DFT results

bismuth niobate [#15]; HSE06; volume: 13.1 Å³ per atom [experiment: BiNbO4 (P-1): volume = 13.55 Å³/atom (diffraction)]
MgLu3O [#221], (111) in-plane biaxial strain of +3%; SCAN+rVV10; computed band gap: 0.00 eV
Na4Zr2Se3S3 [Cm]; PBEsol; energy of formation: -1.32 eV per atom
gallium nitride, (11-20) in-plane biaxial strain of +1%; PBEsol; computed smallest direct gap: 1.705 eV [experiment: unstrained GaN (wurtzite, P63mc): band gap = 3.44 eV (300 K)]
germanium carbide [#187], under biaxial strain of -3% in the (0001) plane, other dimensions fixed; CHGNet 0.3.0 (machine-learned potential) (remark: without LO-TO splitting); top optical phonon: 972 cm⁻¹
Ti3InN [#221]; r2SCAN+rVV10; volume: 14.5 Å³ per atom
AuIn [#2]; PBEsol; volume: 21.1 Å³ per atom
Zr2N [#136]; LAK; energy of formation: -1.32 eV per atom
ScMnPt2 [I4/mmm]; AM05; density of states within about 0.2 eV of the Fermi level: 0.522 states/eV per atom; mean Fermi velocity: 4.362 10⁵ m/s; spin polarisation near the Fermi level: -47.09 %; largest spin moment on one atom: 3.799 μB
GaAl2B2Sb5 [#160], uniaxial [0001] strain of -1.5%, laterally clamped; r2SCAN0; computed smallest direct gap: 0.994 eV; energy relative to the unstrained cell: 2.836 meV/atom; uniaxial stress, positive in tension: -2.568 GPa
Ga4BSb5 [#160]; PBEsol; energy of formation: 0.08 eV per atom
Sr4AsSe2I [#10]; B3LYP; volume: 34.4 Å³ per atom
RbCd2BO3Br2 [#155], cell parameters taken from RbZn2BO3Br2; PBEsol (remark: without LO-TO splitting); top optical phonon: 1303 cm⁻¹
strontium pyrotantalate [#63], at a pressure of 20 GPa; RS-DDH; computed smallest direct gap: 4.682 eV [experiment: Sr2Ta2O7 (Cmcm) at ambient pressure: band gap = 4.6 eV (powder)]
CaRhO6Br [#149]; r2SCAN; density: 4.778 g/cm³; mean distance to the nearest neighbour: 1.932 Å; lattice constant a: 5.057 Å; lattice constant c: 5.004 Å; mean distance from the Br site to its 6 nearest neighbours: 1.865 Å
ordered Mg0.2Cd0.8Se [#119]; r2SCAN; computed smallest direct gap: 1.379 eV
Ta2Ni4Al3Ge3 [#139]; r2SCAN; lowest optical phonon at the zone centre (negative if imaginary): 69.93 cm⁻¹
ZrRh2Ni [P4/mmm]; PBEsol; density of states within about 0.2 eV of the Fermi level: 1.067 states/eV per atom; mean Fermi velocity: 3.110 10⁵ m/s; shear modulus (Hill average): 108.3 GPa; Young's modulus (Hill average): 279.3 GPa; elastic constant C11: 326.1 GPa; elastic constant C12: 158.4 GPa
AgCd2AlTe4 [#121], at a pressure of 1.5 GPa; LDA; computed band gap: 0.96 eV
InGaPAs [#25]; r2SCAN; volume: 24.2 Å³ per atom
BaSr2Sb2 [P-3m1]; vdW-DF3-opt1; elastic constant C13: 24.62 GPa; elastic constant C33: 27.40 GPa; elastic constant C44: 20.99 GPa; Poisson's ratio (Hill average): 0.287; longitudinal speed of sound in a polycrystal: 3.235 km/s; transverse speed of sound in a polycrystal: 1.768 km/s
Sr2H4SeS3 [Cm], -3% uniaxial strain along [001]; PET-OMat-S+D3(BJ) (machine-learned potential); lowest optical phonon at the zone centre (negative if imaginary): 23.35 cm⁻¹
MgCd2HgSe4 [Pmm2]; r2SCAN (remark: without LO-TO splitting); top optical phonon: 283 cm⁻¹
BaNb2O6 [C2/m], -1.6% uniaxial strain along [001]; HSE06; volume: 15.5 Å³ per atom [experiment: unstrained BaNb2O6 (P21/c): volume = 13.86 Å³/atom (diffraction)]
YCuMnGe2 [#119], uniaxial strain ε = -1.5% along [110]; r2SCAN+rVV10; volume: 17.1 Å³ per atom
Y4RuZn3 [#123]; r2SCAN; density of states within about 0.2 eV of the Fermi level: 0.736 states/eV per atom
Mg2CdZnSe4 [#111]; PBEsol; energy of formation: -0.90 eV per atom
CdHgSTe [#6]; Stillinger-Weber (force field); elastic Debye temperature: 190.8 K
Ba2LaNbO6 [#87], uniaxial strain ε = +0.8% along [100]; r2SCAN+rVV10; energy relative to the unstrained cell: 0.411 meV/atom; uniaxial stress, positive in tension: 1.029 GPa
InGa2AlP4 [#160]; PBEsol; energy of formation: -0.37 eV per atom
Pb5SnS4Se2 [#164], (11-20) in-plane biaxial strain of -1.2%; HSE06; computed band gap: 0.44 eV
ordered Rb0.75K0.25I [#65], under biaxial strain of -3% in the (001) plane, other dimensions fixed; r2SCAN+D3(BJ)-ATM; lowest optical phonon at the zone centre (negative if imaginary): 19.29 cm⁻¹; mean electronic relative permittivity: 2.792; long-wavelength refractive index (mean over directions): 1.671